Calculated properties

ZrHg [P4/mmm, tetragonal] by r2SCAN+rVV10 → ρ_calc 11.52 g/cc, total DOS at the Fermi energy 0.65 per eV per atom
CuFe2InSe4 [I-42m, tetragonal] by a symmetry test for polarity (on r2SCAN's structure) → intrinsic ferroelectric switching field Esw 0.0 MV/cm
AuZn2 [Cmcm, orthorhombic] by r2SCAN → magnetic moment 0.00 μB/atom
MgThN2 [R-3m, rhombohedral] by r2SCAN → G 45 GPa, Young's modulus of elasticity 120 GPa
AgScTe2 [R-3m] by r2SCAN+rVV10 → wavenumber of the softest optical phonon 53 1/cm, maximum phonon frequency ω_max at Γ (with NAC) 244 1/cm
Fe3V3AsTe3 [R3m] by r2SCAN → calculated VBM–CBM gap 0.00 eV
InBF4 (indium(I) tetrafluoroborate) [Cmcm, orthorhombic] by r2SCAN+rVV10 → atomic volume 15.0 A^3/atom; vs experiment: InBF4 (Pnma): volume = 16.09 Å³/atom (diffraction)
Pd3Cd4Ga [I4/mcm, tetragonal] by PBEsol, at 300 K with vibrations → mean atomic volume at T = 300 K from the PBEsol functional with lattice vibrations 17.63 A^3/atom